Calculated properties

We ran PET-MAD-S 1.6 (machine-learned potential) on Mg3WS6 (space group Fm-3m) and found that its formation energy is -0.51 eV per atom.
When GeSi9 (space group R3m) is calculated with PET-OMAD-S (machine-learned potential), the volume is 20.3 Å³ per atom.
When SrTl (space group Pm-3m) is calculated with DFT (PBE), the density of states within about 0.2 eV of the Fermi level is 0.611 states/eV per atom, the mean Fermi velocity is 7.547 10⁵ m/s, the Drude plasma energy (mean over directions) is 5.376 eV and the resistivity times mean free path, ρλ (mean over directions) is 13.92 10⁻¹⁶ Ω m².
We ran r2SCAN+D3(BJ) on TaSnS4 (space group P2/m) (using the TaPtS4 cell parameters) and found that its theoretical band gap is 0.00 eV.
When W3MoSe8 (space group P-6m2) (-3% biaxial strain in the (0001) plane) is calculated with LAK, the theoretical smallest direct gap is 1.778 eV.
We ran PET-OMat-S (machine-learned potential) on Sn3SiO8 (space group P2) (+2% axial strain in the [100] direction) and found that its volume is 11.2 Å³ per atom.
Measurements on Si (Fd-3m) find a shear modulus of 66.6 GPa (isotropic aggregate from single-crystal elastic data), a Young's modulus of 160 GPa (roughly), a Poisson's ratio of 0.22 (polycrystal, polysilicon) and a longitudinal speed of sound of 9.05 km/s. Measurements on Si (cubic, Fd-3m) find a Knoop hardness of 1150 kgf/mm² (298 K). When R8 Si is calculated with MACE-MPA-0 (machine-learned potential) (remark: doubtful: this method may have relaxed the cell to another structure than the given one), the shear modulus (Hill average) is 49.91 GPa, the Young's modulus (Hill average) is 119.8 GPa, the energy relative to the lonsdaleite structure is 142.5 meV/atom, the Poisson's ratio (Hill average) is 0.201, the Vickers hardness (empirical estimate) is 7.537 GPa and the longitudinal speed of sound in a polycrystal is 7.254 km/s.
When AuZnGa (space group F-43m) is calculated with DFT-LDA, the volume is 17.7 Å³ per atom.